Calculations on a neutral Co-on-Ga antisite in Ti2Co2Ni2GaAl in P-4m2 (32-atom cell) with PBEsol yield a density of states within about 0.4 eV of the Fermi energy of 0.891 states/eV per atom, a spin polarization near EF of -10.89 %, a M_tot per cell of 5.729 μ_B and a highest spin moment of any atom of 1.312 μ_B.
Calculations on Zn2Mo3O8 in P63mc with AM05 (remark: doubtful: this method may have relaxed the cell to another structure than the given one) yield a calculated largest gap near EF of 0.653 eV and a calculated E_gap (HOMO-LUMO) of 0.653 eV. In the lab, it shows a band gap of 1.75 eV (polar hexagonal A2Mo3O8 (kamiokite type), single crystal, optical transmittance).
With PET-OMAD-S (machine-learned potential), we obtain for a Ga-for-Al substitution (site 1 of 3) in tetragonal Al4Pt3IrY2 in P-4m2, #115 (1/16 substitution) an energy of substitution of 0.35 eV.
Calculations on orthorhombic Ag3PTe4 in Pmn21, #31 with PBEsol yield a calculated band gap Eg of 0.00 eV.
With v2-sregTM, we obtain for the (100) surface of WMo2Ge6 in Fmmm (9.3 Å film) a density of states within about 0.2 eV of the Fermi energy of 0.659 states/eV per atom.
With HSE06, we obtain for a (001) film of PdIn (about 10 Å thick, with Al for the outermost In) an electron work function of 4.46 eV.
With PBEsol, we obtain for the (010) facet of orthorhombic Pt2Mg5Ba in Immm, #71 (t_film = 8.2 Å) a surface energy of 0.78 J/m^2.
Calculations on neutral Co on the Li site in trigonal CoLiNa2H6 in P-3m1, #164 (60-atom supercell, elemental reference states) with PBEsol yield an E_form of 1.78 eV.
Calculations on a S-for-O substitution (3-fold site) in orthorhombic SnZn2O4 in Cmmm, #65 (1/16 substitution) with HSE06 (remark: doubtful: it includes the strain energy of another functional's geometry) yield an energy of substitution of 3.02 eV.
With r2SCAN, we obtain for the (10-10) facet of trigonal Pt3HfMg2 in P-3m1, #164 (t_film = 11.8 Å) a density of states within about 0.2 eV of the Fermi energy of 0.464 states/eV per atom.
With PET-OMat-S (machine-learned potential), we obtain for a neutral Be interstitial in orthorhombic BeSr2P2 in Cmc21, #36 (30-atom supercell, elemental reference states) an E_form of 1.15 eV.
Calculations on a Rh-for-Mg substitution in akimotoite (MgSiO3) in R-3, #148 (1/14 substitution) with BLYP (remark: doubtful: differences from other cells or methods may come from unequal k-meshes, smearings or other settings) yield a highest spin moment of any atom of 0.732 μ_B.
With r2SCAN, we obtain for a Fe-for-Mn substitution in tetragonal Ni9PdMn2 in P4/mmm, #123 (12.5% Fe doping) a density of states within about 0.4 eV of the Fermi energy of 0.793 states/eV per atom, a spin polarization near EF of -53.64 %, a M_tot per cell of 54.32 μ_B and a highest spin moment of any atom of 3.603 μ_B.
Calculations on Mg4Zn2CoNiF16 in P-1 with HSE06 yield a calculated band gap Eg of 5.29 eV.
Calculations on triclinic W3MoCu4O14 in P1, #1 with r2SCAN+rVV10 (remark: doubtful: it includes the strain energy of another functional's geometry) yield an E_mix (ref. Cu2Mo2O7 and Cu2W2O7, both P-1) of -2.826 meV per atom.
Calculations on the (010) facet of monoclinic In3SbS6 in P21/m, #11 (t_film = 5.8 Å) with rMS-RPBEl yield an IP of 5.61 eV.
Calculations on pyrochlore Hf2Gd2O7 with RS-DDH yield a calculated largest gap near EF of 5.277 eV, a calculated E_gap (HOMO-LUMO) of 5.277 eV and a highest spin moment of any atom of 6.927 μ_B.
Calculations on the (110) surface of PdAg4Sn in C2/m (7.6 Å film) with PBEsol yield a surface energy of 1.04 J/m^2.
Calculations on the (010) facet of orthorhombic Co3Si in Cmcm, #63 (t_film = 11.0 Å) with r2SCAN (remark: doubtful: it includes the strain energy of another functional's geometry) yield a surface energy of 2.35 J/m^2.
With rVV10, we obtain for monoclinic BiSbSSe2 in Pm, #6 a G_Hill of 21.88 GPa, a polycrystalline Young's modulus (Hill) of 55.15 GPa, a highest Gamma-point phonon wavenumber of the calculated cell of 230.0 cm^-1, an E_mix (ref. Sb2SSe2 and Bi2SSe2, both R3m) of 0.577 meV per atom and a Poisson's ratio (Voigt–Reuss–Hill average) of 0.260.
With PBEsol, we obtain for monoclinic AlGaSTe2 in Cc, #9 a transverse sound velocity vt of the polycrystalline aggregate of 1.938 km/s and a Debye temperature (elastic) of 210.1 K.
With SCAN+rVV10, we obtain for a Bi-for-Te substitution in rock-salt SnTe in Fm-3m, #225 (1/16 substitution) (remark: doubtful: it includes the strain energy of another functional's geometry) an energy of substitution of 0.78 eV.
Calculations on a Pb-for-In substitution (site 3 of 5) in monoclinic Ga3In5P8 in Cm, #8 (1/15 substitution) with PBEsol yield a calculated largest gap near EF of 0.369 eV and a calculated E_gap (HOMO-LUMO) of 0.000 eV.
Calculations on a neutral Ba vacancy (10-fold site) in Ba2As in Pnma (24-atom cell) with HSE06 yield a density of states within about 0.4 eV of the Fermi energy of 0.651 states/eV per atom.
With r2SCAN, we obtain for the (100) facet of monoclinic GaBaLiP2 in C2/m, #12 (t_film = 10.8 Å) a surface energy of 0.94 J/m^2.
With HSE06, we obtain for a Sn-for-Pb substitution (next to 2 S and 4 Se) in orthorhombic Pb2SSe in Cmmm, #65 (12.5% Sn doping) (remark: doubtful) a lattice constant a of 8.598 Å.
With HISS, we obtain for cubic GaCoFeCr in F-43m, #216 a density of states within about 0.2 eV of the Fermi energy of 0.337 states/eV per atom, a spin polarization near EF of 58.60 % and a highest spin moment of any atom of 2.571 μ_B.
Calculations on the (010) facet of monoclinic MoWTi2C4 in C2/m, #12 (t_film = 6.1 Å) with PBEsol yield a density of states within about 0.2 eV of the Fermi energy of 0.481 states/eV per atom.
Calculations on a K-for-Ca substitution in cubic CaF2 (12.5% K doping) with HSE06 yield a calculated E_gap (HOMO-LUMO) of 0.000 eV.
With r2SCAN, we obtain for monoclinic SrTeV2O8 in C2/m, #12 a lattice constant a of 8.654 Å, a unit-cell parameter b of 5.791 Å, a c-axis length of 7.496 Å, a theoretical density of 3.937 g/cm^3, an avg. NN distance rNN of 1.812 Å and an average distance d_avg from Te to the 6 nearest atoms of 2.139 Å.
Calculations on a neutral H interstitial in tetragonal InSb2O4Br in P4/mmm, #123 (32-atom host supercell) with HSE06 yield a calculated largest gap near EF of 1.786 eV and a calculated E_gap (HOMO-LUMO) of 0.000 eV.
With PBEsol, we obtain for the (110) facet of tetragonal Ga3Ni2Ru in P4/mmm, #123 (t_film = 8.5 Å) a density of states within about 0.2 eV of the Fermi energy of 0.465 states/eV per atom.